Calculated properties

When WTeMoO9 (P3m1) is calculated with PBEsol, the lattice parameter along the a axis is 5.348 Å, the c is 6.547 Å, the density is 5.646 g/cm³ and the mean NN distance is 1.887 Å.
When 4H-lead iodide is calculated with GW (G0W0 from PBE), the calculated bandgap is 3.01 eV. Experiment gives PbI2 (P63mc) a band gap of 2.44 eV (nanostructure, 27 nm, band-edge photoluminescence peak wavelength).